Ca5Pd6Ge6 (Im-3m): calculated and measured properties

Volume
- calculated, r²SCAN: 19.87 Å³/atom
- lab: 19.88 Å³/atom (293 K, diffraction)